compound & space group & case & theory & remark & result & expt. \\
\hline
Ge & - & - & DFT (LDA) & - & average volume per atom 22 Å³/atom & volume = 22.63 Å³/atom (298 K, diffraction) \\
AlNbO4 & Pnc2 & (010) surface, 4.6 Å film & HSEsol & - & electron affinity χ 4.5 eV & - \\
In2PAs & P3m1 & (11-20) surface, 4.2 Å film & DFT (LDA) & - & specific surface energy 0.6 J m-2 & - \\
NbWTe4 & Cm & - & DFT (r2SCAN) & - & electronic DOS in a window of about ±0.2 eV centered on the Fermi energy 0.455 states/eV per atom & - \\
wurtzite CSi & - & Sb-for-Si substitution ($\mathrm{Sb_{Si}}$), under -0.75% of biaxial strain in the (0001) plane, 25% Sb & DFT (r2SCAN) & - & net μ$_{spin}$ per cell 1 μ_B; maximum local spin moment 0.358 μ_B & - \\
GaAlNP & R3m & (11-20) surface, 3.5 Å film & DFT (PBE) & - & electron affinity χ 3.4 eV & - \\
Hf3CN2 & P-3m1 & Pb substituting for Hf (site 2 of 3), 5.56% Pb & DFT (r2SCAN) & - & lattice parameter a 3.247 angstrom; length of lattice vector c 15.93 angstrom; average bond length at the dopant site (6 nearest neighbors) 2.491 angstrom; ΔV/V (per-atom volumes) 2.521 % & - \\
Al$_4$Ti & C2/m & (100)-oriented surface, 10.9 Å film & DFT (PBE) & - & electronic DOS in a window of about ±0.2 eV centered on the Fermi energy 0.545 states/eV per atom & - \\
PbSeSnTe & R3m & Br-for-Te substitution ($\mathrm{Br_{Te}}$), 1 in 7 & DFT (PBEsol) & doubtful: the cells may differ in a second way, such as a distortion that only some of them made, so their differences needn't come from the stated change & length of lattice vector c 21.67 angstrom; ΔV/V (per-atom volumes) 0.314 % & - \\
Mg$_3$Se$_4$Sn & Pm$\bar{3}$m & - & DFT (PBE) & - & bulk modulus K 56 GPa & - \\
ordered Mg$_{0.4}$Zn$_{0.6}$S & Cm & Se-for-S substitution ($\mathrm{Se_{S}}$) (site 1 of 5), 1 in 15 & DFT (PBEsol) & - & theoretical widest DOS gap near the Fermi level E$_F$ 2.230 eV; theoretical energy separation between the highest filled and lowest empty states 2.230 eV & - \\
LiBC & P63/mmc & - & DFT (LDA) & - & theoretical band-gap energy 0.8 eV & - \\
Ti5Nb & P6/mmm & neutral Nb-on-Ti antisite (14-fold site), 36-atom cell, Ti-rich & PET-MAD-S 1.6 (machine-learned potential) & - & formation enthalpy 0.2 eV & - \\
ordered AlP$_{0.5}$As$_{0.5}$ & R3m & (11$\bar{2}$0)-oriented surface, 5.9 Å film & rSCAN & - & electron affinity χ 5.2 eV & - \\
AgNaO & I4/mmm & neutral Li interstitial ($\mathrm{Li_{i}}$), 36-atom cell & DFT (PBEsol) & - & largest host-atom relaxation distance 3.109 angstrom & - \\
TiTaSi2 & P-6m2 & (010) surface, 5.8 Å film & DFT (PBEsol) & - & E$_{vac}$ − E$_F$ 3.5 eV & - \\
ordered Ta$_{0.5}$Nb$_{0.5}$MoAl$_6$ & Pmmm & vanadium-for-Mo substitution, 1 in 4 & rev-vdW-DF2 & doubtful: the cells may differ in a second way, such as a distortion that only some of them made, so their differences needn't come from the stated change & electronic DOS in a window of about ±0.4 eV centered on the Fermi energy 0.345 states/eV per atom & - \\
HfRh$_3$ & Pm$\bar{3}$m & (111)-oriented surface, 9.1 Å film & DFT (PBE) & - & electronic DOS in a window of about ±0.2 eV centered on the Fermi energy 1.035 states/eV per atom & - \\
InTe & - & (001) film, about 9 Å thick, with Cd for the outermost In & RPBE & - & E$_{vac}$ − E$_F$ 4.2 eV & - \\
ordered In$_{0.2}$Ga$_{0.6}$Al$_{0.2}$As & Imm2 & (010)-oriented surface, 8.1 Å film & HSEsol & - & theoretical band-gap energy 1.5 eV & - \\
HgMnO$_3$ & Pm$\bar{3}$m & neutral Mn vacancy ($\mathrm{V_{Mn}}$), 40-atom cell, from the pure elements & DFT (PBE) & - & formation enthalpy 7.0 eV & - \\
GaPd$_2$Sb & Pmn2$_1$ & (100)-oriented surface, 7.4 Å film & DFT (r2SCAN) & - & electronic DOS in a window of about ±0.2 eV centered on the Fermi energy 0.419 states/eV per atom & - \\
Li$_2$O & Fm$\bar{3}$m & (110)-oriented surface, 14.7 Å film & PW91 & - & VBM depth below vacuum 4.9 eV & - \\
K & Im$\bar{3}$m & (001)-oriented surface, 13.0 Å film & r2SCAN+rVV10 & doubtful: the k-mesh, or the interpolation on it, may be too coarse & electronic DOS in a window of about ±0.2 eV centered on the Fermi energy 0.757 states/eV per atom & - \\
ZnGePAs & R3m & - & revPBE+D3(BJ) & - & electronic DOS in a window of about ±0.4 eV centered on the Fermi energy 0.083 states/eV per atom & - \\
In$_2$MnO$_6$Ti & P$\bar{6}$m2 & Sn-for-In substitution ($\mathrm{Sn_{In}}$), 1 in 6 & DFT (LDA) & - & lattice parameter a 3.338 angstrom; length of lattice vector c 11.99 angstrom; average bond length at the dopant site (6 nearest neighbors) 2.426 angstrom; ΔV/V (per-atom volumes) 1.818 % & - \\
zinc-blende Si$_{0.5}$Ge$_{0.5}$ & - & - & DFT (LDA) & - & average volume per atom 21 Å³/atom & - \\
Al$_2$IrRh & P4/mmm & - & DFT (r2SCAN) & - & average volume per atom 13 Å³/atom & - \\
MoSi$_6$W$_2$ & C222 & (001)-oriented surface, 6.6 Å film & DFT (LDA) & doubtful: it includes the strain energy of another functional's geometry & specific surface energy 2.4 J m-2 & - \\
Al$_4$Mg & R$\bar{3}$m & (10$\bar{1}$1)-oriented surface, 10.1 Å film & DFT (LDA) & doubtful: it includes the strain energy of another functional's geometry & specific surface energy 1.0 J m-2 & - \\
bromargyrite (AgBr) & - & neutral interstitial Ag ($\mathrm{Ag_{i}}$), 32-atom cell, Ag-rich & PBE+D3 & - & formation enthalpy 1.8 eV & - \\
SiGeO4 & Cmmm & (010) surface, 12.4 Å film & DFT (PBE) & - & VBM depth below vacuum 7.8 eV & - \\